{"compound": "C4 Nb1 Ta3", "space_group": "Pm-3m, no. 221", "system": "+2.4% biaxial strain in the (001) plane, other dimensions held", "method": "SevenNet-l3i5 (machine-learned potential)", "strain energy E_s [meV/atom]": 30.30, "mean in-plane stress (negative in compression) [GPa]": 16.98}
{"compound": "HfZr6CN6", "space_group": "Cm", "method": "DFT-LDA", "enthalpy of formation [eV per atom]": -2.04}
{"compound": "O3 Pb1 Sn1", "space_group": "Amm2, no. 38", "system": "-2.4% biaxial strain in the (001) plane", "method": "DFT-LDA", "remark": "doubtful", "strain energy E_s [meV/atom]": 15.45}
{"compound": "C4 Nb5 Ta2 Ti1", "space_group": "P3m1, no. 156", "method": "GGA-PBEsol", "enthalpy of formation [eV per atom]": -0.59}
{"compound": "CaGa4O7", "space_group": "C2/c", "system": "-3% uniaxial strain along [001]", "experimental value": "unstrained CaGa4O7 (C2/c): volume = 13.36 Å³/atom (diffraction)", "method": "PET-MAD-S 1.6 (machine-learned potential)", "mean atomic volume [Å³/atom]": 13.4}
{"compound": "Ge3 Si5", "space_group": "Cm, no. 8", "method": "r²SCAN", "calculated energy band gap [eV]": 0.68}
{"compound": "Al1 Bi2 Ga1", "space_group": "P3m1, no. 156", "system": "-1.5% uniaxial strain along [0001]", "method": "GGA-PBEsol", "DOS within ~0.2 eV of E_F [states/eV per atom]": 0.044, "strain energy E_s [meV/atom]": 1.787, "uniaxial stress (+ tensile, − compressive) [GPa]": -1.179}
{"compound": "rock-salt silver bromide", "system": "+1% biaxial strain in the (111) plane", "experimental value": "unstrained AgBr (Fm-3m): hole mass = 0.79 m_e (single crystal, polaron mass; one of two values from band anisotropy, cyclotron resonance)", "method": "PW91", "remark": "doubtful", "hole effective mass (harmonic mean over directions) [m_0]": 0.580}